DFT results

Mg₂LuAs₂ (#164); PET-OMAD-S (machine-learned potential); volume 21.6 Å³ per atom
Sc₃Zn₂Cd (#123); SevenNet-0 (machine-learned potential); volume 20.0 Å³ per atom
Sc₄YAlN₆ (#38); HSE06 hybrid DFT; volume 11.5 Å³ per atom
HfAlSe (#129); optB88-vdW; volume 19.5 Å³ per atom
CsGaNH (#156); r2SCAN+D4; volume 16.5 Å³ per atom
Li₃SbSe₃S (#8); DFT-LDA; volume 22.9 Å³ per atom
α-cadmium sulphate (#31), under an applied pressure of 4 GPa; PET-OMAD-S (machine-learned potential); volume 11.6 Å³ per atom [measured: CdSO4 (Pmn21) at ambient pressure: volume = 12.12 Å³/atom (diffraction)]
ZrCo₃B (#221); HSE06 hybrid DFT; volume 11.1 Å³ per atom
CdSiN₂ (#122), (001) plane strained biaxially by -2.25%; PET-OMAD-S (machine-learned potential); volume 11.6 Å³ per atom
Ca₂InGaAs₂ (#99), under an applied pressure of 3 GPa; r2SCAN-L; volume 24.3 Å³ per atom
barium disulfide (#71); SevenNet-l3i5 (machine-learned potential); volume 30.9 Å³ per atom [measured: BaS2 (C2/c): volume = 29.04 Å³/atom (diffraction)]
NbOCl₂Br (#12), under an applied pressure of 4 GPa; rVV10; volume 21.1 Å³ per atom